At the r²SCAN+rVV10 level, K3Rh8As4Te4 in I4/mmm shows a heat of formation of -0.5 eV atom⁻¹.
At the HSE06+D3 level, α-BiI in C2/m shows a net magnetic moment μ of 0.0 μB per atom.
According to r²SCAN, AgGdMg in P6̄2m has a magnetisation μ0M of 1.30 T and a magnitude of the spin polarisation of the Fermi-level density of states of 7 %.
At the r²SCAN level, CoGe₂Li₂Ni₃ in P4̄m2 shows a volumetric mass density of 7.39 g/cc, a cohesive energy (E_coh) of 3.99 eV atom⁻¹ and a total DOS at the Fermi energy of 0.42 per eV per atom.
At the r²SCAN0 level, radium difluoride in P4/nmm shows a heat of formation of -4.1 eV atom⁻¹.
According to r²SCAN+U, Cs₃Fe₂O₃₀W₉ in P1 has a B0 of 99 GPa.
According to r²SCAN+rVV10, AgBr₆IrRb₂ in Fm3̄m has a heat of formation of -1.0 eV atom⁻¹.
According to GGA-PBE, GaPd₄ in I4/m has a net magnetic moment μ of 0.0 μB per atom.
At the r²SCAN level, NpCoB4 in I4/mmm (remark: the magnetic order is undecided) shows a largest local moment of 3.20 Bohr magnetons, a magnetisation μ0M of 0.72 T and a magnitude of the spin polarisation of the Fermi-level density of states of 60 %.
According to r²SCAN, BCo₃Y in Pm3̄m (spin-restricted) has a B0 of 182 GPa.
According to PBEsol+DMFT at 600 K, paramagnetic, Fe₂Lu₃Na₅O₁₀ in C2/m (double counting: following, kelvin: 600) has a DMFT gap in the paramagnetic phase of 4.5 eV, a largest long-lived local moment of the paramagnet along a single axis from dynamical mean-field theory of 4.7 Bohr magnetons and a largest instantaneous local magnetic moment along one axis from DMFT of 4.77 Bohr magnetons.
At the GGA-PBE level, GaPt₃ in P4/mbm shows a heat of formation of -0.4 eV atom⁻¹. In experiments on GaPt3 (Pm-3m), the formation enthalpy is -165 kJ/mol (powder, direct synthesis calorimetry at 1373 K).
According to r²SCAN, Cd₄RbSr in Imm2 has a volumetric mass density of 5.55 g/cc, a cohesive energy (E_coh) of 1.32 eV atom⁻¹ and a total DOS at the Fermi energy of 0.74 per eV per atom.
According to RPBE, Al₃B₂O₂₀P₅ in I4̄ (compare: mixture) has a RPBE equilibrium volume of 13.83 Å³ per atom and an energy of formation E_f at the RPBE level of -2.321 eV atom⁻¹.
According to DD-r²SCANH with spin-orbit coupling, K2HfI6 in I4/m has a minimum direct energy gap less the fundamental gap with the dielectric-dependent hybrid DD-r²SCANH of 0.00 eV.
According to r²SCAN, Cs2RbOsO6 in Fmm2 has a largest local moment of 0.79 Bohr magnetons, a magnetisation μ0M of 0.06 T and a FM stabilisation energy against the most favourable competing order of 0.0 meV per magnetic atom.
According to r²SCAN+U, Li2V5F12 in R-3 has a mean atomic volume of 12 Å³ per atom.
At the GW (G0W0@r²SCAN) level, AlAs₂Cs₂K in Ibam (start: r²SCAN) shows a calculated E_gap of 1.9 eV.
According to r²SCAN+U, FrFeMo2O8 in C2/m has a largest local moment of 4.04 Bohr magnetons, a magnetisation μ0M of 0.00 T and a FM stabilisation energy against the most favourable competing order of -3 meV per magnetic atom.
According to r²SCAN+rVV10, Br₆CsHg₂Li in P3₂ has a B0 of 15 GPa.
According to HSEsol, AlCdGaS₄ in P3m1 has a mean atomic volume of 22 Å³ per atom.
According to r²SCAN, CrO₈Rb₂W₂ in C2/m has a heat of formation of -2.3 eV atom⁻¹.
At the r²SCAN level, B₂Ce₃Ni₁₃ in P6/mmm shows a calculated E_gap of 0.0 eV.
At the r²SCAN level, Al₃HfMoZr₂ in P6̄m2 shows a mean atomic volume of 18 Å³ per atom.
At the r²SCAN level, LaZnGa in P63mc shows a shear modulus of 44 GPa and a tensile modulus of 107 GPa.
According to r²SCAN+rVV10, molybdenum(III) chloride in P6₃/mcm has a net magnetic moment μ of 0.0 μB per atom.
At the G0W0@r²SCAN level, NaLaS2 in P63mc shows a lowest direct QP gap from one-shot GW starting from r2SCAN of 4.34 eV and a G₀W₀/r²SCAN gap difference Eg(direct) − Eg(fundamental) of 0.27 eV.
At the r²SCAN level, NbO₄Ru in I4₁md shows a net magnetic moment μ of 0.2 μB per atom.
At the HSE level, Rb3DyF6 in Fm-3m (remark: 4f levels left out) shows a calculated E_gap of 7.8 eV.
At the r²SCAN level, Al₂BaF₅N in Immm shows a heat of formation of -3.0 eV atom⁻¹.
At the r²SCAN+U level, CoCr₃O₆ in R3̄ shows a largest local moment of 2.40 Bohr magnetons, a magnetisation μ0M of 0.00 T and a FM stabilisation energy against the most favourable competing order of -45 meV per magnetic atom.
At the r²SCAN level, Li4CaPb2 in R-3m (no spin) shows a heat of formation of -0.4 eV atom⁻¹.